* orthorhombic CuPdSc (Cmcm, no. 63): DFT (r2SCAN) (remark: metallic, and in good metals electrons carry most of the heat) electronic thermal conductivity κe at 300 K estimated using the Wiedemann-Franz law 39 W/(m K), ratio of bulk to shear moduli (K/G) 3.40, longitudinal speed of sound 4.85 km/s, shear sound velocity 2.23 km/s, mean acoustic wave velocity 2.51 km/s, Debye temperature 295 K, minimum lattice thermal conductivity 0.81 W/(m K)
* tetragonal Pt (platinum) (I4/mmm, no. 139): DFT (r2SCAN) (remark: metallic, and in good metals electrons carry most of the heat) electronic thermal conductivity κe at 300 K estimated using the Wiedemann-Franz law 150 W/(m K), ratio of bulk to shear moduli (K/G) 3.77, longitudinal speed of sound 4.14 km/s, shear sound velocity 1.84 km/s, mean acoustic wave velocity 2.07 km/s, Debye temperature 247 K, minimum lattice thermal conductivity 0.70 W/(m K) [measured: Pt (Fm-3m): longitudinal speed of sound = 3.96 km/s (polycrystal, 293 K), transverse speed of sound = 1730 m/s, or 1.73 km/s (293 K), mean speed of sound = 1.933 km/s (Debye average of CRC Handbook measured speeds), Debye temperature = 240 K (compiled low-temperature limit)]
* L21 AlHfNi₂: DFT (r2SCAN) (remark: metallic, and in good metals electrons carry most of the heat) electronic contribution to the thermal conductivity (WF law, PBEsol, 300 K) 21 W/(m K), ratio of bulk to shear moduli (K/G) 3.48, longitudinal speed of sound 4.97 km/s, shear sound velocity 2.27 km/s, mean acoustic wave velocity 2.55 km/s, Debye temperature 317 K, minimum lattice thermal conductivity 0.92 W/(m K) [measured: Debye temperature = 287 K (Heusler)]
* tetragonal Pt₂SrTi₂ (I4/mmm, no. 139): DFT (r2SCAN) (remark: metallic, and in good metals electrons carry most of the heat) electronic thermal conductivity κe at 300 K estimated using the Wiedemann-Franz law 31 W/(m K), ratio of bulk to shear moduli (K/G) 2.51, longitudinal speed of sound 4.29 km/s, shear sound velocity 2.19 km/s, mean acoustic wave velocity 2.45 km/s, Debye temperature 265 K, minimum lattice thermal conductivity 0.64 W/(m K)
* monoclinic GeSc₅Se₅ (C2/m, no. 12): DFT (r2SCAN) (remark: metallic, and in good metals electrons carry most of the heat) electronic thermal conductivity κe at 300 K estimated using the Wiedemann-Franz law 26 W/(m K), ratio of bulk to shear moduli (K/G) 1.45, longitudinal speed of sound 5.44 km/s, shear sound velocity 3.26 km/s, mean acoustic wave velocity 3.60 km/s, Debye temperature 382 K, minimum lattice thermal conductivity 0.84 W/(m K)
* D03 Fe3Co (Fm-3m): DFT (r2SCAN) (remark: metallic, and in good metals electrons carry most of the heat) electronic contribution to the thermal conductivity (WF law, PBEsol, 300 K) 130 W/(m K), ratio of bulk to shear moduli (K/G) 2.02, longitudinal speed of sound 6.39 km/s, shear sound velocity 3.49 km/s, mean acoustic wave velocity 3.89 km/s, Debye temperature 515 K, minimum lattice thermal conductivity 1.5 W/(m K)
* tetragonal Ir₅Rh (P4/mmm, no. 123): DFT (r2SCAN) (remark: metallic, and in good metals electrons carry most of the heat) electronic thermal conductivity κe at 300 K estimated using the Wiedemann-Franz law 130 W/(m K), ratio of bulk to shear moduli (K/G) 1.60, longitudinal speed of sound 5.65 km/s, shear sound velocity 3.30 km/s, mean acoustic wave velocity 3.66 km/s, Debye temperature 451 K, minimum lattice thermal conductivity 1.2 W/(m K)
* tetragonal As₂CaNi₂ (I4/mmm, no. 139): DFT (r2SCAN) (remark: metallic, and in good metals electrons carry most of the heat) electronic thermal conductivity κe at 300 K estimated using the Wiedemann-Franz law 29 W/(m K), ratio of bulk to shear moduli (K/G) 2.06, longitudinal speed of sound 4.97 km/s, shear sound velocity 2.70 km/s, mean acoustic wave velocity 3.01 km/s, Debye temperature 353 K, minimum lattice thermal conductivity 0.90 W/(m K)
* orthorhombic GaPdY (Pnma, no. 62): DFT (r2SCAN) (remark: metallic, and in good metals electrons carry most of the heat) electronic thermal conductivity κe at 300 K estimated using the Wiedemann-Franz law 17 W/(m K), ratio of bulk to shear moduli (K/G) 3.74, longitudinal speed of sound 4.32 km/s, shear sound velocity 1.92 km/s, mean acoustic wave velocity 2.16 km/s, Debye temperature 239 K, minimum lattice thermal conductivity 0.62 W/(m K)
* orthorhombic Al₃AuRu₂ (Cmmm, no. 65): DFT (r2SCAN) (remark: metallic, and in good metals electrons carry most of the heat) electronic thermal conductivity κe at 300 K estimated using the Wiedemann-Franz law 130 W/(m K), ratio of bulk to shear moduli (K/G) 1.78, longitudinal speed of sound 6.03 km/s, shear sound velocity 3.42 km/s, mean acoustic wave velocity 3.80 km/s, Debye temperature 471 K, minimum lattice thermal conductivity 1.2 W/(m K)
* tetragonal Pt₅ScSi (P4/mmm, no. 123): DFT (r2SCAN) (remark: metallic, and in good metals electrons carry most of the heat) electronic thermal conductivity κe at 300 K estimated using the Wiedemann-Franz law 76 W/(m K), ratio of bulk to shear moduli (K/G) 2.41, longitudinal speed of sound 4.66 km/s, shear sound velocity 2.41 km/s, mean acoustic wave velocity 2.70 km/s, Debye temperature 321 K, minimum lattice thermal conductivity 0.84 W/(m K)
* tetragonal NTiV (P4/nmm, no. 129): DFT (r2SCAN) (remark: metallic, and in good metals electrons carry most of the heat) electronic thermal conductivity κe at 300 K estimated using the Wiedemann-Franz law 45 W/(m K), ratio of bulk to shear moduli (K/G) 1.73, longitudinal speed of sound 8.67 km/s, shear sound velocity 4.96 km/s, mean acoustic wave velocity 5.51 km/s, Debye temperature 738 K, minimum lattice thermal conductivity 2.1 W/(m K)